Computed values

| Compound | Symmetry | Case | Method | Remark | Calculated bandgap [eV] | expt. |
|---|---|---|---|---|---|---|
| monoclinic scandium vanadate | P2/c, No. 13 | at 3 GPa | HSEsol | - | 3.33 | ScVO4 (I41/amd) at ambient pressure: optical gap 3.49 eV (77 K, lowest band of the luminescence excitation spectrum) |
| RbMgAgTe2 | I-4m2 | - | SCAN | - | 1.92 | - |
| SnPbAuI7 | P1 | - | r2SCAN | - | 1.02 | - |
| hcp gallium | - | - | LDA | - | 0.00 | Ga (phase not stated): band gap 0 eV (a metal, no gap) |
| orthorhombic vanadium titanium tungsten sulfide (V2TiWS8) | Pmm2, No. 25 | - | PBEsol+SOC | - | 0.00 | - |
| hexagonal intermetallic ScGa2 | P6/mmm, No. 191 | - | optB88-vdW | - | 0.00 | - |
| tetragonal barium copper boride (BaCu2B2) | I4/mmm, No. 139 | - | OFR2 | - | 0.00 | - |
| Cu2ZnSnS4 | I-42m | - | r2SCAN0 | - | 2.03 | - |
| cubic ruthenium silicide (Ru3Si) | Fm-3m, No. 225 | - | LDA | - | 0.00 | - |
| CuZnSn2O6 | R3 | - | LDA | - | 0.00 | - |
| tetragonal yttrium osmium silicide (YOs2Si2) | I4/mmm, No. 139 | - | HSE06 | - | 0.00 | - |
| trigonal zinc zirconium titanium nitride (Zn3Zr2TiN6) | P31m, No. 157 | - | LC-ωPBE | - | 7.77 | - |
| rhombohedral indium monosulfide | R3m, No. 160 | on the lattice of InSe | HLE17 | - | 1.02 | unstrained InS (orthorhombic, Pnnm): band gap 2.11 eV (single crystal, 10 K, optical absorption) |
| In3Ga3AlSb7 | R3m | - | LDA | - | 0.00 | - |
| orthorhombic zinc metavanadate | Amm2, No. 38 | +2% biaxial strain in the (001) plane | DD-r2SCANH | - | 4.63 | unstrained ZnV2O6 (C2/m): band gap 2.09 eV (powder, diffuse reflectance) |
| PdNiGaAl | P4mm | - | SCAN | - | 0.00 | - |
| orthorhombic cesium lutetium fluoride (CsLu2F7) | Cmmm, No. 65 | - | HSE06 | - | 8.77 | - |
| orthorhombic osmium bismuth antimonide (OsBiSb) | Pmn21, No. 31 | - | HSE06 | - | 0.64 | - |
| rhombohedral ZnLaPO | R-3m, No. 166 | - | HSE06 | - | 1.97 | ZnLaPO (phase not stated): optical gap 1.7 eV (direct allowed; weak absorption tail below 3 eV, assigned with bulk data and calculations, optical absorption) |
| tetragonal Ga2SiSe | I-42d, No. 122 | -1% biaxial strain in the (100) plane | r2SCAN0 | - | 2.55 | - |
| rock-salt lead telluride | Fm-3m, No. 225 | +3.6% uniaxial strain along [111] | HSE06 | - | 0.85 | unstrained PbTe (rock salt, Fm-3m): band gap 0.19 eV (4 K, earlier experiment) |
| orthorhombic barium cadmium oxide (BaCdO2) | Pnma, No. 62 | - | LDA | - | 0.91 | - |
| Rb3K3TeS2Se3 | R3 | +1.5% uniaxial strain along [1-100] | HSE06 | - | 1.79 | - |
| rhombohedral Al2NP | R3m, No. 160 | -1.5% biaxial strain in the (0001) plane | HSE06 | - | 0.18 | - |
| tetragonal GaAgGeO4 | I-4, No. 82 | on the lattice of AgAlGeO4 | LDA | - | 0.99 | - |
| rhombohedral ordered Ga0.6Al0.4As | R3m, No. 160 | - | LDA | - | 0.61 | Ga0.6Al0.4As (alloy, F-43m): band gap 1.92 eV (film, 296 K, band-edge photoluminescence peak energy, composition by AES) |
| trigonal AlNH2 | P3m1, No. 156 | on the lattice of GaNH2 | HSE06+D3(BJ) | - | 5.62 | - |
| rhombohedral magnesium tantalum nitride (MgTaN2) | R-3m, No. 166 | - | HISS | - | 0.00 | - |
| BaSbBiO6 | P312 | - | MS-PBEl | - | 2.01 | - |
| MgCoMn3O8 | P63mc | - | PBEsol+SOC | not the ground state | 0.27 | - |
| cubic sodium barium mercury antimonide (NaBaHgSb) | F-43m, No. 216 | - | HSE06 | - | 1.24 | - |
| tetragonal ordered Sc0.875Ga0.125N | I4/mmm, No. 139 | on the lattice of Sc7InN8 | HSEsol | - | 1.12 | - |